Calculated properties

Calculations on monoclinic Al3GaN4 (space group Pm) (-3% uniaxial deformation along [100]) with PBE+D3(BJ) yield an electron effective mass m* of 0.28 m_0.

Calculations on tetragonal AlInZn (space group P4mm) with GGA-PBE yield an electronic DOS in a window of about ±0.2 eV centered on the Fermi energy of 0.383 states/eV per atom.

With EAM (force field), we obtain for WMoAl10 (space group P312) (remark: without LO-TO splitting) a highest optical phonon frequency at Γ of 280 cm-1.

Calculations on trigonal ZnMg2O3 (space group P-3m1) (uniaxially strained by -3.6% along [0001], zero transverse strain) with GGA-PBE (remark: without LO-TO splitting) yield a highest optical phonon frequency at Γ of 622 cm-1.

Calculations on monoclinic SiCO4 (space group P2) (biaxial ε∥ = -2.4%, (010) plane) with GGA-PBEsol yield a distance from C to its farthest first-shell neighbor of 1.425 angstrom and a lattice strain Δd/d0 of the (010) planes of 1.692 %.

With GGA-PBEsol, we obtain for orthorhombic Ni5CoMn2 (space group Pmmm) a computed energy gap of 0.00 eV.

Calculations on trigonal SiGe (space group P3m1) (at 4 GPa) with DFT-LDA (remark: without LO-TO splitting) yield a highest optical phonon frequency at Γ of 515 cm-1. Experiment gives Si0.5Ge0.5 (diamond-type random alloy, Fd-3m) a highest zone-centre phonon of 490 cm⁻¹ (film, 300 K, Raman scattering).

With GGA-PBEsol, we obtain for orthorhombic CSi15 (space group Amm2) a formation energy of 0.10 eV per atom.

With SevenNet-0 (machine-learned potential), we obtain for monoclinic Zr2HfSiO8 (space group Cm) (remark: without LO-TO splitting) a highest optical phonon frequency at Γ of 817 cm-1.

With GGA-PBEsol, we obtain for spinel GeFe2O4 (biaxial ε∥ = -0.75%, (111) plane) a volume per atom of 10.3 A^3/atom. In experiments on unstrained GeFe2O4 (Fd-3m), the volume is 10.63 Å³/atom (diffraction).

Calculations on CuAlTi2O6 (space group R3) (+2.4% biaxial strain in the (0001) plane, other dimensions held) with r²SCAN (remark: doubtful) yield a static dielectric constant of 31.6.

With GGA-PBEsol, we obtain for trigonal Al2LuYO6 (space group P-3m1) a formation energy of -3.41 eV per atom.

With DFT-LDA, we obtain for antifluorite SnMg2 (at 2 GPa) a lowest Γ-point phonon frequency excluding acoustic modes (imaginary reported as negative) of 210.3 cm-1.

Calculations on monoclinic Sn2Cu3Ag3 (space group Pm) (biaxial ε∥ = -1%, (001) plane) with PET-OMat-S (machine-learned potential) yield a volume per atom of 17.1 A^3/atom.

With HSE03, we obtain for trigonal Ge2Sc2Te5 (space group P-3m1) a computed min. direct gap of 1.021 eV.

With PBE+U, we obtain for rhombohedral NbV3Cu2O8 (space group R-3m) a computed Eg sampled on the k-grid (possibly larger than the full-zone gap, set to 0 when less than 0.1 eV) of 0.60 eV.